DFT results

Crystal	Space group	System	Theory	Result	measured
Y2Te3	Fddd	-	HSEsol	calculated minimum direct band gap 1.07 eV; ρ 5.49 g/cm3; energy relative to the most stable decomposition products -83 meV atom⁻¹	-
rhombohedral FeCrO3	R3c, #161	transition: Néel	r2SCAN+U fit to orders	Weiss temperature θ from a fit to spin-configuration energies -777 K	-
cubic K2MnCl6 (potassium hexachloromanganate(IV))	Fm-3m, #225	-	a test of r2SCAN+U's magnetic order (no splitting calculated)	mean AM spin splitting at the HSE06 level 0.000 eV	-
orthorhombic TlCu2Br3	Cmc21, #36	-	r2SCAN+rVV10	total magnetic moment per atom 0.00 μ_B/atom	-
tetragonal CsCoO2	I-42d, #122	transition: Néel	r2SCAN+U fit to orders, mean field	mean-field Néel temperature T_N from energy mapping 1165 K	-
monoclinic CuAl2Cl8 (copper(II) tetrachloroaluminate)	P21/c, #14	-	r2SCAN+rVV10	E_f -1.54 eV atom⁻¹	-
hexagonal ScInZr2S6	P63/mcm, #193	-	r2SCAN+rVV10	E_f -1.66 eV atom⁻¹	-
monoclinic SrEu(CO3)2	Pm, #6	-	r2SCAN+U, with Eu²⁺ and U = 5 eV	r2SCAN+U band gap including 4f electrons 3.07 eV	-
cubic Na2O (sodium oxide)	Fm-3m, #225	-	DD-RSH-CAM	calculated excess of the smallest direct bandgap over the fundamental bandgap at the DD-RSH-CAM level 0.00 eV	-
tetragonal Lu2TeO6 (lutetium tellurate)	P42/mnm, #136	-	HSE06 hybrid DFT	total magnetic moment per atom 0.00 μ_B/atom	-
Ba3Ti2Tc2O11	C2/m	-	r2SCAN+U	largest atomic magnetic moment 1.49 μ_B; saturation magnetisation μ_0M_s 0.00 T; energy advantage of parallel spin alignment over the best alternative arrangement -389.1 meV per magnetic atom	-
hexagonal BeCN2	P63/mmc, #194	-	r2SCAN+rVV10	ρ 2.52 g/cm3; energy relative to the most stable decomposition products 330 meV atom⁻¹; cohesive energy of the solid 5.61 eV atom⁻¹	-
trigonal Tm2WO6	P312, #149	-	DFT (PBE)	ρ 8.54 g/cm3; energy relative to the most stable decomposition products 98 meV atom⁻¹	-
tetragonal KMn4Sb2As	P4/mmm, #123	-	DFT (PBE)	largest atomic magnetic moment 3.47 μ_B; saturation magnetisation μ_0M_s 0.00 T; magnitude of the spin polarization at the Fermi level 0.0 %; energy advantage of parallel spin alignment over the best alternative arrangement -87 meV per magnetic atom	-
HgXe	Pm-3m	-	HSE06 hybrid DFT	calculated minimum direct band gap 3.87 eV	-
hexagonal La2O2S	P-3m1	-	r2SCAN meta-GGA	mean atomic volume 19.9 Å3/atom	volume = 19.70 Å³/atom (diffraction)